{"compound": "Co2Si (dicobalt silicide)", "space_group": "P63/mmc", "method": "LDA", "volume [Å³/atom]": 10, "experiment": "Co2Si (Pnma): volume = 10.89 Å³/atom (diffraction)"}
{"compound": "Cu2NiPb", "space_group": "Fm-3m", "method": "r2SCAN+rVV10", "frequency of the lowest Γ-point optical mode (negative values denote imaginary frequencies) [cm^-1]": 113.8}
{"compound": "Ni4AgCuSn2", "space_group": "R-3m", "method": "PET-OMat-S (machine-learned potential)", "stiffness matrix element C44 [GPa]": 25.03, "VRH Poisson's ratio": 0.420, "polycrystalline longitudinal sound velocity [km s⁻¹]": 4.250, "S-wave velocity of the polycrystalline material [km s⁻¹]": 1.581, "Θ_D (elastic) [K]": 221.6}
{"compound": "VWTi2O8", "space_group": "Pmmm", "system": "on the lattice of HfWTi2O8", "method": "LDA", "total magnetic moment per atom [μB/atom]": 0.1}
{"compound": "Cs4ZnHgCl8", "space_group": "Pm", "method": "PBEsol", "effective mass of electrons [m_0]": 0.78}
{"compound": "Mn6Co2CN", "space_group": "P4/mmm", "system": "in the Mn6Hg2CN lattice", "method": "TPSS", "density of electronic states g(E) within roughly 0.2 eV on either side of the Fermi level [states/eV per atom]": 0.761, "spin polarization near the Fermi level [%]": -8.82, "largest single-site spin moment (m_max) [μ_B]": 3.319}
{"compound": "SbBN2", "space_group": "P3m1", "method": "vdW-DF", "volume [Å³/atom]": 12}
{"compound": "Ge2Sb2Te5 (GST)", "space_group": "Cm", "method": "r²SCAN", "d_min(Te–first shell) [Å]": 2.710, "longest Te–X distance (X = first-shell neighbor) [Å]": 3.394}
{"compound": "NbCo2Al", "space_group": "P4/mmm", "system": "on the lattice of MoCo2Al", "method": "LDA", "density of electronic states g(E) within roughly 0.2 eV on either side of the Fermi level [states/eV per atom]": 0.675, "mean magnitude of the group velocity on the Fermi surface [10⁵ m/s]": 4.180}
{"compound": "Mg2CdSn2S5", "space_group": "I4/mmm", "method": "r²SCAN", "density of electronic states g(E) within roughly 0.2 eV on either side of the Fermi level [states/eV per atom]": 0.113}
{"compound": "SnSSe", "space_group": "P2/m", "system": "+3% uniaxial strain along [001], other dimensions held", "method": "B3PW91", "theoretical VBM–CBM gap [eV]": 1.7, "experiment": "SnSSe (alloy, P-3m1): band gap = 1.59 eV (nanostructure, diffuse reflectance)"}
{"compound": "WGeSi", "space_group": "I4mm", "method": "PBEsol", "volume [Å³/atom]": 14}
{"compound": "CaPbTi2O6", "space_group": "Pmm2", "method": "PBE", "remark": "doubtful", "effective mass of electrons [m_0]": 1.00}
{"compound": "GaAlNP", "space_group": "P3m1", "system": "-2.4% axial strain in the [11-20] direction", "method": "PBE", "strain energy E_s [meV atom⁻¹]": 3.613, "uniaxial stress (tension positive) [GPa]": -3.181}
{"compound": "NiV3O6F2", "space_group": "Amm2", "method": "r²SCAN", "total magnetic moment per atom [μB/atom]": 0.4}
{"compound": "Ti2CrN3", "space_group": "Immm", "system": "-1.6% biaxial strain in the (001) plane", "method": "PBEsol", "density of electronic states g(E) within roughly 0.2 eV on either side of the Fermi level [states/eV per atom]": 0.353, "spin polarization near the Fermi level [%]": -21.51, "largest single-site spin moment (m_max) [μ_B]": 1.919, "strain energy E_s [meV atom⁻¹]": 9.343, "avg. in-plane stress (+ = tension) [GPa]": -10.04}
{"compound": "Hg2CuTi-type Ti2CoSi", "system": "-1% isotropic strain within the (001) plane", "method": "PBE", "total magnetic moment per atom [μB/atom]": 0.8}
{"compound": "Bi2S3 (bismuth sulfide)", "system": "two-dimensional crystal, in the Bi2Se3 lattice", "method": "HSE06", "IP [eV]": 7.0}
{"compound": "Sr2TiMoO6", "space_group": "P4/mmm", "method": "PBE", "ΔE_f [eV atom⁻¹]": -2.8}
{"compound": "Ga3Al2Sb5", "space_group": "R3m", "system": "+3% axial strain along [11-20] at fixed cross-section", "method": "PBE", "strain energy E_s [meV atom⁻¹]": 6.897, "uniaxial stress (tension positive) [GPa]": 2.451}
{"compound": "Sb2SSeTe", "space_group": "R3m", "method": "PBE+D3(BJ)", "unit-cell parameter a [Å]": 4.054, "c [Å]": 28.27, "crystal density [g/cc]": 5.970, "nearest-neighbor distance averaged over all atoms [Å]": 2.820}
{"compound": "TaNbRu2", "space_group": "P4/mmm", "system": "-3.6% isotropic strain within the (001) plane", "method": "AM05", "frequency of the lowest Γ-point optical mode (negative values denote imaginary frequencies) [cm^-1]": 97.69}
{"compound": "Ca3SiSe", "space_group": "Imma", "system": "-1% isotropic strain within the (001) plane", "method": "r²SCAN", "longest Si–X distance (X = first-shell neighbor) [Å]": 3.019, "strain perpendicular to the (001) plane [%]": 0.874}
{"compound": "V2MnFe", "space_group": "P4/mmm", "method": "PBEsol", "total magnetic moment per atom [μB/atom]": 0.1}
{"compound": "InSbSe2Te", "system": "two-dimensional crystal, in the BiSbSe2Te lattice", "method": "optB86b-vdW", "theoretical minimum direct energy gap [eV]": 1.134}
{"compound": "Cs3Rb5O4", "space_group": "Cm", "system": "Cm ordered phase, 58% dissimilar pairs", "method": "PBEsol", "volume [Å³/atom]": 32}
{"compound": "HfZrO4 (HZO)", "space_group": "Pmmn", "system": "+2% isotropic strain within the (001) plane", "method": "GLLB-SC", "effective mass of electrons [m_0]": 1.11}
{"compound": "Li3PS2Se2", "space_group": "Fmm2", "system": "-4.5% uniaxial strain along [001], other dimensions held", "method": "PBE", "effective mass of electrons [m_0]": 0.58}
{"compound": "Li4TeSeO8", "space_group": "Amm2", "system": "+1.5% isotropic strain within the (001) plane", "method": "HSE06@PBE", "theoretical VBM–CBM gap [eV]": 4.4}
{"compound": "LaIr3Si2", "space_group": "P6/mmm", "system": "at a pressure of 7.5 GPa", "method": "PET-MAD-S 1.6 (machine-learned potential)", "volume [Å³/atom]": 16}
{"compound": "cubic perovskite lanthanum cobaltite", "method": "AM05", "remark": "doubtful", "total magnetic moment per atom [μB/atom]": 0.3, "experiment": "LaCoO3 (phase not stated): saturation moment per atom = 0.12 μB (10 K, tensile-strained epitaxial film on LSAT(110), magnetization curve)"}
{"compound": "Y6InGaN8", "space_group": "C2/m", "method": "LDA", "volume [Å³/atom]": 13}